When neutral interstitial Bi in BiSc6O12 (space group #148) (38 atoms per supercell, pure elements as reference) is calculated with DFT-HSE06 (remark: doubtful: it includes the strain energy of another functional's geometry), the formation energy is -0.59 eV.

When Sc2S3 (space group C2/c) is calculated with WC, the computed largest gap near E_F is 0.870 eV and the computed gap between the highest occupied and lowest unoccupied levels is 0.870 eV. Experimentally, Sc2S3 (Fddd) has a band gap of 2.8 eV.

When a (010) slab of AlYN2 (space group #33) (14.0 Å thick film) is calculated with r2SCAN+D3(BJ)-ATM, the electron affinity is 1.49 eV.

We ran rMS-RPBEl on In4PAs3 (space group Cm) (remark: doubtful: it includes the strain energy of another functional's geometry) and found that its formation energy per atom is -0.22 eV/atom.

We ran DFT-PBEsol on SnAg2Te3 (space group #43) and found that its lattice constant a is 9.042 Å, its lattice constant b is 27.09 Å, its c-axis length is 12.68 Å, its D_calc is 6.134 g/cm3, its average nearest-neighbour interatomic distance is 2.736 Å and its min. internuclear distance is 2.715 Å.

We ran HISS on a (010) slab of SrHN (space group #63) (12.6 Å thick film) (remark: doubtful: it includes the strain energy of another functional's geometry) and found that its γ_surf is 0.61 J/m².

When ordered Pd5Zn0.75Cd0.25 (space group #139) is calculated with DFT-r2SCAN, the DOS near E_F (about ±0.4 eV) is 1.158 states/eV per atom and the alloy formation enthalpy from the P4/mmm parent compounds Pd5Zn and Pd5Cd is 12.95 meV/atom.

We ran DFT-PBEsol on Be6NiZn (space group R-3m) and found that its mean atomic volume is 8.8 Å3/atom.

We ran r2SCAN+rVV10 on a (001) slab of Mo2WGe6 (space group #69) (14.0 Å thick film) and found that its work function is 4.30 eV.

We ran DFT-HSE06 on the (100) surface of Ca4PbTe5 (space group I4/mmm) (9.0 Å film) and found that its γ_surf is 0.53 J/m².

We ran optPBE-vdW on a neutral Re-on-Ta antisite (site 2 of 2) in ReTa3Se8 (space group #44) (calculated in a cell of 24 atoms) (remark: doubtful: the average over energy may be far from the value at the Fermi level itself, and can even change the other way) and found that its DOS near E_F (about ±0.4 eV) is 0.184 states/eV per atom.

When the neutral Ag vacancy in AgRb2Cl7 (space group #12) (40 atoms per supercell, pure elements as reference) is calculated with PET-OMat-S (machine-learned potential), the formation energy is 1.62 eV.

When O-site S (3-fold site) in V2Mg3O8 (space group #166) (site fraction 1/32) is calculated with PBEsol0, the computed largest gap near E_F is 4.246 eV and the computed gap between the highest occupied and lowest unoccupied levels is 4.246 eV. As measured, undoped V2Mg3O8 (Cmce) has an optical gap of 3.85 eV (fundamental absorption boundary, optical absorption).

We ran SG4 on a film with its surfaces parallel to the (110) planes of Zn5Cu4Pd (roughly 8 Å in thickness, outermost Zn sites occupied by Mg) (remark: doubtful) and found that its DOS near E_F (about ±0.2 eV) is 0.388 states/eV per atom.

We ran DFT-r2SCAN on BaSrZr2As4O16 (space group C2/m) (remark: doubtful) and found that its effective mass of electrons is 0.98 mₑ.

When D03 GaFe3 is calculated with HISS, the maximum site-projected spin moment is 3.279 Bohr magnetons. Experimentally, it has an ordered moment of 2.5 μB (for Fe).